Calculated properties

r²SCAN gives RbIO<sub>3</sub> (R3m) (remark: without LO-TO splitting) a top zone-centre optical mode of 755 cm-1.

r²SCAN gives IrIn<sub>2</sub> (C2/m) (biaxially strained by +3% in the (001) plane) (remark: without LO-TO splitting) a top zone-centre optical mode of 172 cm-1.

MACE-MPA-0 (machine-learned potential) predicts that Nb<sub>4</sub>N<sub>5</sub> (I4/m) (+1.5% axial strain along [100] at fixed cross-section) (remark: without LO-TO splitting) has a top zone-centre optical mode of 499 cm-1.

GFN1-xTB (tight binding) gives Ga<sub>4</sub>NAs<sub>3</sub> (Amm2) (remark: without LO-TO splitting) a top zone-centre optical mode of 320 cm-1.

HSE predicts that MgPt4PdSb (P4/mmm) (remark: without LO-TO splitting) has a top zone-centre optical mode of 264 cm-1.

HSE predicts that Ag<sub>2</sub>CuAsS<sub>4</sub> (I-42m) (remark: without LO-TO splitting) has a top zone-centre optical mode of 384 cm-1.

r²SCAN gives Au<sub>2</sub>ZnSnSeTe<sub>3</sub> (Cm) (remark: without LO-TO splitting) a top zone-centre optical mode of 191 cm-1.

r²SCAN gives Nb<sub>2</sub>CSb MAX phase (remark: without LO-TO splitting) a top zone-centre optical mode of 585 cm-1.

HISS gives BaZnIn<sub>3</sub> (I-4m2) (remark: without LO-TO splitting) a top zone-centre optical mode of 158 cm-1.

GGA-PBEsol gives B20 NiSi (under uniaxial strain of +2.4% in the [001] direction) (remark: without LO-TO splitting) a top zone-centre optical mode of 387 cm-1. When NiSi (Pnma) is measured, the highest zone-centre phonon is 398 cm⁻¹ (film, Raman scattering at room temperature).

GGA-PBEsol gives AgCuAl (Fmmm) (remark: without LO-TO splitting) a top zone-centre optical mode of 319 cm-1.

r²SCAN gives Li<sub>3</sub>Ti<sub>3</sub>Ir<sub>3</sub>SnSi<sub>2</sub> (Imm2) (biaxially strained by +2.25% in the (100) plane) (remark: without LO-TO splitting) a top zone-centre optical mode of 481 cm-1.